Ge4SSe2Te in Pm by rev-vdW-DF2 => length of lattice vector a 4.455 Å, b-axis lattice constant 3.920 Å, lattice constant c 11.12 Å, mass density 5.202 g/cc, average nearest-neighbor distance 2.556 Å, conventional unit cell angle β 90.49 deg
La2Al2Pb3Ge in No. 156, uniaxially strained by -1.6% along [11-20] by DFT-PBEsol => ⟨ε⊥⟩ 0.675 %
V3Hf3GeSi2 in No. 189 by PBEsol+DMFT => highest long-lived on-site d-electron moment in the paramagnetic (PM) phase 0.388 Bohr magnetons, maximum instantaneous local moment of a d shell 1.925 Bohr magnetons, quasiparticle mass enhancement 1.334
Hf2OCl5 in No. 139, +2% biaxial (001) strain at constant perpendicular cell length by mBEEF => density of electronic states g(E) within roughly 0.2 eV on either side of the Fermi level 0.360 states/eV per atom
Zr3TiCo4Ge4 in Pm by DFT (r2SCAN) => volume 14.9 Å3/atom
Co2Ag3Cu3 in No. 38 by EAM (force field) => lowest zone-center optical phonon frequency (negative if imaginary) 75.40 cm^-1
CaCu2O3 in Cmmm by DFT (r2SCAN) => density of electronic states g(E) within roughly 0.2 eV on either side of the Fermi level 0.324 states/eV per atom
Ba2Sr2Zn in No. 139, uniaxially strained by +1.5% along [100] by DFT (r2SCAN) => density of electronic states g(E) within roughly 0.2 eV on either side of the Fermi level 1.175 states/eV per atom, E(ε) − E(0) 0.776 meV/atom, uniaxial normal stress (compression negative) 0.337 GPa
NaCl-type CdS by DFT (LDA) => volume 19.1 Å3/atom [measured: CdS (F-43m): volume = 24.81 Å³/atom (diffraction)]
NaLiRaSnSe4 in I-4 by M06-2X => extinction coefficient at 589 nm 0.000
NiCr2TiO6 in No. 146 by hybrid DFT (HSE06) => calculated band gap 3.88 eV
Cs2GeF6 in Fm-3m by hybrid DFT (HSE06) => calculated band gap 8.75 eV
AlTaO4 in No. 63 by GW (G0W0@r2SCAN) => calculated smallest valence-to-conduction band gap at the same k-point 6.621 eV
SrRhGaO6 in No. 149 by DFT (r2SCAN) => mass density 4.823 g/cc, average nearest-neighbor distance 1.976 Å, length of lattice vector a 5.131 Å, lattice constant c 5.379 Å, average Rh-site bond length (6 nearest neighbors) 1.900 Å
ScTa5 in No. 12 by MACE-MPA-0 (machine-learned potential) => Hill shear modulus 35.86 GPa, polycrystalline Young's modulus (Hill) 99.09 GPa, Poisson's ratio νH in the Hill approximation 0.382, isotropic aggregate VP 3.660 km/s, shear sound speed (polycrystalline) 1.601 km/s, Debye temperature (elastic) 202.5 K
Ca4SbSe2Cl in No. 139, constrained to the Ca4AsSe2Cl lattice by hybrid DFT (HSE06) => calculated smallest valence-to-conduction band gap at the same k-point 1.868 eV, Hill shear modulus 31.71 GPa, polycrystalline Young's modulus (Hill) 79.21 GPa, C11 134.8 GPa, C12 20.98 GPa, C13 19.66 GPa
NaAlSiSe4 in I-4 by SevenNet-l3i5 (machine-learned potential) => Hill shear modulus 9.07 GPa, polycrystalline Young's modulus (Hill) 24.03 GPa, C11 38.62 GPa, C12 12.20 GPa, C13 18.55 GPa, C33 29.73 GPa
Ga3Al3Sb2PAs3 in No. 8 by vdW-DF3-opt2 => calculated band gap 0.84 eV
MgBe3Se4 in P-43m by rSCAN => calculated smallest valence-to-conduction band gap at the same k-point 3.210 eV
Sc2Al3SiGe in P-1, +1.5% biaxial strain in the (001) plane by DFT (r2SCAN) => length of lattice vector a 5.300 Å, b-axis lattice constant 7.644 Å, lattice constant c 7.550 Å, mass density 3.650 g/cc, average nearest-neighbor distance 2.592 Å, shortest Ge nearest-neighbour distance 2.411 Å
LaIn2BiSe4 in P2/m by DFT (r2SCAN) (remark: doubtful: the gap is so narrow that the bands may be inverted) => harmonic mean of the directional hole effective masses 0.331 mₑ
NbCu3 in No. 139 by DFT (r2SCAN) => volume 13.1 Å3/atom
Au3InSn2 in No. 99 by vdW-DF-C09 (remark: doubtful: it includes the strain energy of another functional's geometry) => formation energy from the elements -0.08 eV per atom
Pd3InSn2 in No. 187 by PBEsol+DMFT => highest long-lived on-site d-electron moment in the paramagnetic (PM) phase 0.014 Bohr magnetons, maximum instantaneous local moment of a d shell 0.685 Bohr magnetons, quasiparticle mass enhancement 1.011
Cs2FeF5 in P4/mmm, on the lattice of Rb2FeF5 by PBEsol+DMFT => highest long-lived on-site d-electron moment in the paramagnetic (PM) phase 4.792 Bohr magnetons, maximum instantaneous local moment of a d shell 4.811 Bohr magnetons
V4C2SnPb in P-6m2 by hybrid DFT (HSE06) => K0 140 GPa
MnCo2In in No. 225 by OFR2 => net spin moment 1.12 μB per atom
B2Al3As4Sb in No. 44 by hybrid DFT (HSE06) => calculated band gap 0.88 eV
Cd2InVAs4 in No. 82, (001) plane strained biaxially by +1.5% by hybrid DFT (HSE06) (remark: doubtful: the k-points may have missed a band edge, or a crossing of bands) => calculated band gap 0.54 eV
ordered Ba0.5Sr0.5NiRh2In4 in No. 10 by DFT (r2SCAN) => average Ni-site bond length (14 nearest neighbors) 2.911 Å
Ca6Mg2CN in No. 123, 1 GPa by DFT-PBEsol => density of electronic states g(E) within roughly 0.2 eV on either side of the Fermi level 0.900 states/eV per atom
MgSnZnSe3 in No. 156 by TM (remark: doubtful: the cell isn't fully relaxed) => volume 21.6 Å3/atom